{"formula": "In₃P₂As", "sg": "I4̄m2, #119", "xc": "GGA-PBEsol", "C33 [GPa]": 88.73, "C44 [GPa]": 40.34, "Hill-averaged Poisson ratio": 0.292, "Vickers hardness predicted by an empirical model [GPa]": 4.579, "polycrystalline longitudinal elastic wave velocity v_l [km s⁻¹]": 4.512, "S-wave velocity of the polycrystalline material [km s⁻¹]": 2.448}
{"formula": "SrZn₂N₂", "sg": "P3̄m1, #164", "xc": "GGA-PBEsol", "C33 [GPa]": 232.7, "C44 [GPa]": 85.76, "Hill-averaged Poisson ratio": 0.224, "polycrystalline longitudinal elastic wave velocity v_l [km s⁻¹]": 6.135, "S-wave velocity of the polycrystalline material [km s⁻¹]": 3.659, "Debye temperature from elastic constants [K]": 509.6}
{"formula": "hexagonal HfB₂", "xc": "GGA-PBEsol", "C33 [GPa]": 469.4, "C44 [GPa]": 275.3, "Hill-averaged Poisson ratio": 0.134, "polycrystalline longitudinal elastic wave velocity v_l [km s⁻¹]": 7.264, "S-wave velocity of the polycrystalline material [km s⁻¹]": 4.724, "Debye temperature from elastic constants [K]": 722.4, "observed": "Poisson's ratio = 0.12 (polycrystal), Debye temperature = 550 K"}
{"formula": "HfTaNb2N4", "sg": "P4mm", "xc": "GGA-PBEsol", "C33 [GPa]": 540.3, "C44 [GPa]": 90.67, "Hill-averaged Poisson ratio": 0.308, "polycrystalline longitudinal elastic wave velocity v_l [km s⁻¹]": 6.612, "S-wave velocity of the polycrystalline material [km s⁻¹]": 3.481, "Debye temperature from elastic constants [K]": 525.4}
{"formula": "GaBP₂", "sg": "R3m, #160", "case": "(0001) in-plane biaxial strain of +3%", "xc": "PBE+D3(BJ)", "C33 [GPa]": 253.6, "C44 [GPa]": 71.73, "energy difference ΔE with respect to the unstrained lattice [meV/atom]": 19.53, "average in-plane normal stress (+ tensile, − compressive) [GPa]": 6.327, "Hill-averaged Poisson ratio": 0.173}
{"formula": "anatase (TiO₂)", "xc": "GGA-PBEsol", "C33 [GPa]": 192.4, "C44 [GPa]": 45.28, "Hill-averaged Poisson ratio": 0.364, "polycrystalline longitudinal elastic wave velocity v_l [km s⁻¹]": 8.272, "S-wave velocity of the polycrystalline material [km s⁻¹]": 3.830, "Debye temperature from elastic constants [K]": 571.6, "observed": "TiO2 (phase not stated): Debye temperature = 758 K (approximate); TiO2 (rutile, P42/mnm): Poisson's ratio = 0.278 (single crystal, 298 K, Hill average from single-crystal constants, ultrasonic pulse), longitudinal speed of sound = 9400 m/s (average value), transverse speed of sound = 5.4 km/s (single crystal)"}
{"formula": "ilmenite MgSnO₃", "xc": "GGA-PBEsol", "C33 [GPa]": 228.9, "C44 [GPa]": 72.20, "Hill-averaged Poisson ratio": 0.280, "polycrystalline longitudinal elastic wave velocity v_l [km s⁻¹]": 6.782, "S-wave velocity of the polycrystalline material [km s⁻¹]": 3.751, "Debye temperature from elastic constants [K]": 553.8}
{"formula": "layered LiRhO₂", "case": "(0001) in-plane biaxial strain of -1%", "xc": "GGA-PBEsol", "C33 [GPa]": 169.2, "C44 [GPa]": 37.08, "energy difference ΔE with respect to the unstrained lattice [meV/atom]": 1.874, "average in-plane normal stress (+ tensile, − compressive) [GPa]": -3.079, "Hill-averaged Poisson ratio": 0.332, "polycrystalline longitudinal elastic wave velocity v_l [km s⁻¹]": 5.677}
{"formula": "B₃As₂Bi", "sg": "P3m1, #156", "xc": "GGA-PBEsol", "C33 [GPa]": 279.1, "C44 [GPa]": 84.64, "Hill-averaged Poisson ratio": 0.173, "polycrystalline longitudinal elastic wave velocity v_l [km s⁻¹]": 5.926, "S-wave velocity of the polycrystalline material [km s⁻¹]": 3.728, "Debye temperature from elastic constants [K]": 487.8}
{"formula": "matlockite-type SrFBr", "sg": "P4/nmm, #129", "xc": "GGA-PBEsol", "C33 [GPa]": 51.55, "C44 [GPa]": 28.03, "Hill-averaged Poisson ratio": 0.280, "polycrystalline longitudinal elastic wave velocity v_l [km s⁻¹]": 3.991, "S-wave velocity of the polycrystalline material [km s⁻¹]": 2.204, "Debye temperature from elastic constants [K]": 263.9, "observed": "C33 = 53.3 GPa"}
{"formula": "HfTa₂C₃", "sg": "I4/mmm, #139", "xc": "GGA-PBEsol", "C33 [GPa]": 709.7, "C44 [GPa]": 189.4, "intraband plasma frequency ω_p (isotropic average) [eV]": 6.779, "basal-plane Drude plasma energy ħω_p [eV]": 6.656, "free-carrier plasma energy in the c direction [eV]": 7.019, "orientation-averaged ρλ product [10⁻¹⁶ Ω m²]": 9.137}
{"formula": "AlB2-type YB₂", "sg": "P6/mmm, #191", "xc": "GGA-PBEsol", "C33 [GPa]": 349.6, "C44 [GPa]": 172.2, "intraband plasma frequency ω_p (isotropic average) [eV]": 5.279, "basal-plane Drude plasma energy ħω_p [eV]": 5.503, "free-carrier plasma energy in the c direction [eV]": 4.798, "orientation-averaged ρλ product [10⁻¹⁶ Ω m²]": 11.19}
{"formula": "Hf₂ZrNbN₄", "sg": "I4̄m2, #119", "xc": "r²SCAN", "C33 [GPa]": 611.0, "C44 [GPa]": 114.2, "Hill-averaged Poisson ratio": 0.266, "polycrystalline longitudinal elastic wave velocity v_l [km s⁻¹]": 6.766, "S-wave velocity of the polycrystalline material [km s⁻¹]": 3.822, "Debye temperature from elastic constants [K]": 560.6}
{"formula": "W₃Ta", "sg": "P4₂/mmc, #131", "xc": "r²SCAN", "C33 [GPa]": 504.7, "C44 [GPa]": 73.68, "Hill-averaged Poisson ratio": 0.329, "polycrystalline longitudinal elastic wave velocity v_l [km s⁻¹]": 4.854, "S-wave velocity of the polycrystalline material [km s⁻¹]": 2.450, "Debye temperature from elastic constants [K]": 320.6}
{"formula": "Al₂PAs", "sg": "P3m1, #156", "xc": "GGA-PBEsol", "C33 [GPa]": 158.9, "C44 [GPa]": 33.21, "Hill-averaged Poisson ratio": 0.280, "Vickers hardness predicted by an empirical model [GPa]": 6.177, "polycrystalline longitudinal elastic wave velocity v_l [km s⁻¹]": 6.605, "S-wave velocity of the polycrystalline material [km s⁻¹]": 3.653}